[HSEsol+SOC] CdAuNi2 (No. 123), ε_[100] = -0.5%, uniaxial: density of states within about 0.2 eV of the Fermi energy = 0.351 states/eV per atom, Fermi velocity averaged over the Fermi surface = 6.211 10⁵ m/s
[r²SCAN] CdY2La (No. 25), keeping the LaY2In lattice: theoretical band gap = 0.0 eV
[GFN1-xTB (tight binding)] lead diselenide (No. 140), (001) biaxial strain, ε = +0.75%: V/N = 23 Å3/atom
[PBEsol] ZnCaBaTe3 (No. 63), applied [001]–[100] shear of +2.25% (remark: without LO-TO splitting): ω_max(Γ) = 207 1/cm
[HSE06] MoTe3S8 (No. 166): density of states within about 0.4 eV of the Fermi energy = 0.170 states/eV per atom, spin polarization near E_F = 99.07 %, largest on-site spin moment = 1.721 Bohr magnetons
[LAK] Ca2RuIrGaSi (Pmm2), +4.5% shear strain between [010] and [100]: density of states within about 0.2 eV of the Fermi energy = 0.262 states/eV per atom
[HSE06] Cu3In2Ge (P6/mmm), on the lattice of Ni3In2Ge: density of states within about 0.2 eV of the Fermi energy = 0.281 states/eV per atom
[HSE06] MgTl2SiSe4 (I-42m): CBM effective mass = 0.30 m₀
[MACE-MPA-0 (machine-learned potential)] TlFe6Ge (No. 123): C44 = 92.37 GPa, Voigt-Reuss-Hill Poisson ratio ν_VRH = 0.347, longitudinal sound velocity v_l (polycrystalline) = 4.721 km/s, isotropic aggregate V_S = 2.285 km/s, elastic-constant Debye temperature T_D = 322.5 K
[r²SCAN+D3(BJ)-ATM] Mo2SSe2Te (R3m): CBM effective mass = 0.63 m₀
[r²SCAN] GaIn2Te2Se (No. 164) (remark: doubtful): density of states within about 0.2 eV of the Fermi energy = 0.401 states/eV per atom
[PBEsol] α′-gallium(III) sulfide (No. 9), (001) biaxial strain, ε = +2.4% (remark: without LO-TO splitting): ω_max(Γ) = 389 1/cm; vs expt.: unstrained Ga2S3 (Cc): highest zone-centre phonon = 411 cm⁻¹ (powder, infrared spectroscopy)
[r²SCAN] Cd2Hg2S3Te (Pc): theoretical density = 6.328 g/cm3, mean NN distance = 2.585 Å, lattice constant a = 7.018 Å, cell parameter along the b axis = 7.416 Å, c-axis lattice parameter = 11.07 Å, lattice parameter β (conventional cell) = 129.3 deg
[HSE06] Ca8N4Se (No. 216): theoretical band gap = 1.3 eV
[r²SCAN+D3(BJ)] Bi2Ba2O2S3 (No. 12), (100) biaxial strain, ε = -1.5%: average high-frequency dielectric constant = 6.878, orientationally averaged refractive index in the long-wavelength limit = 2.623
[PET-MAD-S 1.6 (machine-learned potential)] In6N3PAs2 (P31m), at 6 GPa: softest optical mode frequency at q = 0 (negative if unstable) = 60.28 1/cm